DFT results

| Crystal | Symmetry | System | Functional | Remark | Result | experiment |
|---|---|---|---|---|---|---|
| strontium cobalt chloride (SrCoCl4) | I41/a | double counting: following, kelvin: 600 | PBEsol+DMFT at 600 K | - | DMFT lasting moment m averaged over the Co sites 2.9 Bohr magnetons | - |
| cesium nickel oxide (Cs3Ni2O5) | Cm | - | r2SCAN+rVV10 | the magnetic order is undecided | largest site-resolved magnetic moment 1.77 Bohr magnetons; volume magnetization μ_0M 0.05 T | - |
| Pa2Mo2O11 | R-3m | - | HSE06 | - | computed E_g 4.60 eV | - |
| lithium tin selenide (Li2SnSe3) | Cc | - | optB86b-vdW | - | atomic volume 25.6 Å³ per atom | volume = 25.08 Å³/atom (173 K, diffraction) |
| cesium manganese chloride (CsMnCl4) | Cmcm | - | r2SCAN+U+rVV10 | the magnetic order is undecided | largest site-resolved magnetic moment 3.85 Bohr magnetons; volume magnetization μ_0M 0.26 T; modulus of the electron spin polarization P(E_F) 100 %; energy of the lowest non-ferromagnetic order relative to the ferromagnetic state 3.5 meV per magnetic atom | - |
| Ca-Ni-Zn compound CaNi4Zn | F-43m | - | PBEsol | - | heat of formation -0.14 eV atom⁻¹ | - |
| Al2CO | R-3m | - | r2SCAN | - | atomic volume 11.6 Å³ per atom | - |
| Ca3Cl9Sb | Pm-3m | - | DD-RSH-CAM with spin-orbit coupling | - | computed smallest vertical gap relative to the band gap E_g, both from DD-RSH-CAM 0.00 eV | - |
| sodium yttrium indium fluoride (NaYIn2F6) | Fm-3m | - | PBE | - | magnetic moment 0.00 μB per atom | - |
| cadmium gallium aluminum telluride (CdGaAlTe4) | I-4 | - | r2SCAN with spin-orbit coupling | - | energy gap from the r2SCAN meta-GGA with spin-orbit interaction 1.62 eV | - |
| Ti2OTe2 | I4/mmm | - | LDA | - | ρ_calc 5.93 g cm⁻³; total DOS at the Fermi energy 0.66 per eV per atom | - |
| lithium titanium technetium oxide (Li4TiTcO6) | C2/m | - | r2SCAN | - | atomic volume 8.7 Å³ per atom | - |